Computed values

compound	space group	system	functional	volume [A^3/atom]	experiment
Cu2 Se2 Sn1 Te2 Zn1	C2	uniaxial strain ∥ [001]: +2.25%	PET-MAD-S 1.6 (machine-learned potential)	26.0	-
Ta2PdPtGe2	Pmc21	-	MACE-MPA-0 (machine-learned potential)	15.9	-
Pt-In compound Pt$_{2}$In$_{3}$	P$\bar{3}$m1	-	SevenNet-0 (machine-learned potential)	20.9	-
Sc4Co2Cu	R-3m	-	WC	16.8	-
Ga3AlPAs3	Pmm2	-3% uniaxial strain along [100]	r2SCAN	21.8	-
lanthanum tin sulfide (La$_{6}$Sn$_{3}$S$_{2}$)	I4/mmm	-	r2SCAN	34.7	-
Sc4SiSe3	Cmmm	-	PBEsol	19.7	-
Rh-Cu compound RhCu$_{7}$	P$\bar{6}$m2	P = 10 GPa	r2SCAN	12.3	-
Ti-Cu-Al compound TiCu$_{2}$Al	P6$_{3}$/mmc	under biaxial strain of +0.75% in the (0001) plane	PBEsol	13.9	unstrained TiCu2Al (Fm-3m): volume = 13.66 Å³/atom (diffraction)
Co2Rh3Al3	P4/mmm	-	PBEsol	12.6	-
NbMoCo	Cm	at 7.5 GPa	PBEsol	13.9	-
W-Cu-Ag-Ga compound W$_{4}$CuAgGa$_{2}$	Pm	-	HSE06	15.6	-
Ca2PtNi3	R-3m	-	vdW-DF-cx	15.7	-
B19 TiAu	Pmma	uniaxial strain ∥ [010]: -1.5%	PBEsol	16.2	unstrained TiAu (Pm-3m): volume = 17.23 Å³/atom (diffraction)
Al2 B2 Ga1 Sb5	R3m	R3m ordered phase, 20% dissimilar pairs	r2SCAN	24.8	-
magnesium tin arsenide (MgSn$_{2}$As$_{2}$)	Cmc2$_{1}$	uniaxial strain ∥ [100]: +1%	PBEsol	23.9	-
CuV2Si2	P4/mbm	-	SevenNet-0 (machine-learned potential)	12.5	-
Al3 Co3 Li3 Nb2 Ta1	Imm2	Imm2 ordered phase, 33% dissimilar pairs	SevenNet-0 (machine-learned potential)	13.6	-
Fe-In compound FeIn$_{4}$	Im$\bar{3}$m	-	optB88-vdW	24.3	-
Ca6 Li1 N3 Na2 Se3	C2/m	under biaxial strain of +3% in the (100) plane	r2SCAN	20.8	-
InSbO4	Cmmm	-	SG4	12.4	-
Hf2Br5Cl	Amm2	-	r2SCAN+D3(BJ)	30.0	-
ordered Hf$_{0.5}$Zr$_{0.5}$Si	P4/mmm	uniaxial strain ∥ [100]: +3%	PBEsol	18.9	-
C1 Ge1 Si6	Amm2	uniaxial strain ∥ [001]: +1.5%	r2SCAN	17.8	-
MgSO	Imm2	-	AM05	14.5	-
SrC2	C2/m	-	r2SCAN	19.4	SrC2 (I4/mmm): volume = 19.09 Å³/atom (diffraction)
Fe2Co3Ga	C2/m	-	HSE06	12.2	-
B2 Ga1 Lu1 O6	R$\bar{3}$	under biaxial strain of -3% in the (0001) plane	r2SCAN	9.6	-
Ni-Pt-Bi compound NiPtBi$_{3}$	P2$_{1}$/m	P = 6 GPa	r2SCAN	21.9	-
tantalum niobium tungsten carbide (Ta$_{3}$Nb$_{2}$WC$_{6}$)	P3m1	-	PBEsol	10.9	-
lead magnesium sulfide (Pb$_{3}$Mg$_{2}$S$_{5}$)	I4/mmm	-	MACE-MPA-0 (machine-learned potential)	24.0	-
Zr2RuPt3Si4	P-4m2	at 10 GPa	PBEsol	15.1	-